| formula | space group | case | theory | average volume per atom [Å3/atom] | experimental value |
|---|---|---|---|---|---|
| BiGaSe2Te | P3m1 | - | r2SCAN+D3(BJ) | 27 | - |
| In2CS | R3m | ε_biax = +1% in the (0001) plane | DFT (LDA) | 20 | - |
| hcp Ni | P63/mmc | at p = 4.5 GPa | DFT-PBEsol | 10 | Ni (Fm-3m) at ambient pressure: volume = 10.94 Å³/atom (diffraction) |
| NaCl-type NaBr | - | - | DFT (r2SCAN) | 26 | volume = 26.65 Å³/atom (305 K, diffraction) |
| Pb3Sn2Si3 | R3m | ε_biax = -2% in the (0001) plane | DFT-PBEsol | 32 | - |
| NbTaSc2N4 | P3m1 | ε_biax = -1.2% in the (11-20) plane | DFT-PBE | 11 | - |
| ordered Cd0.5Zn0.5S | R3m | - | Stillinger-Weber (force field) | 22 | - |
| skutterudite IrSb3 | - | -0.8% [111] uniaxial strain | DFT (r2SCAN) | 25 | unstrained IrSb3 (Im-3): volume = 24.73 Å³/atom (diffraction) |
| Zn6K2O7 | P42/mnm | ε_biax = +1.5% in the (100) plane | DFT (r2SCAN) | 13 | unstrained Zn6K2O7 (P42nm): volume = 13.20 Å³/atom (diffraction) |
| cubic SrF2 | - | - | r2SCAN+rVV10 | 16 | volume = 16.26 Å³/atom (diffraction) |
| Ta2HfGe6 | C222 | ε_biax = -3% in the (100) plane | DFT (r2SCAN) | 16 | - |
| ordered LaSb0.25As0.75 | Pm-3m | - | DFT-PBE | 31 | - |
| wurtzite ZnO | - | - | PBE+U | 12 | volume = 11.80 Å³/atom (diffraction) |
| ordered Mg0.5Zn0.5O | R-3m | -1% [0001] uniaxial strain | DFT (LDA) | 9 | - |
| ordered Ga0.75Al0.25As | P3m1 | - | DFT (LDA) | 22 | - |
| ReWNb2Zr2 | C2/m | - | DFT (r2SCAN) | 19 | - |
| MgCu7O8 | Pm | - | DFT-PBEsol | 11 | - |
| GeSb2Te4 | I-4m2 | at p = 1 GPa | DFT (r2SCAN) | 31 | - |
| tetragonal CsO2 | I4/mmm | +1% biaxial strain in the (001) plane | AM05 | 24 | unstrained CsO2 (I4/mmm): volume = 24.55 Å³/atom (diffraction) |
| Cd2SnSeTe2 | Imm2 | - | SevenNet-0 (machine-learned potential) | 28 | - |
| InP | Immm | - | PET-MAD-S 1.6 (machine-learned potential) | 21 | InP (F-43m): volume = 25.03 Å³/atom (diffraction) |
| Sb2GaP2As | P3m1 | - | MACE-MPA-0 (machine-learned potential) | 30 | - |
| HgSnS2 | P-6m2 | - | rev-vdW-DF2 | 30 | - |
| Si3Ge2Sn | Imm2 | -0.8% [100] uniaxial strain | GFN1-xTB (tight binding) | 24 | - |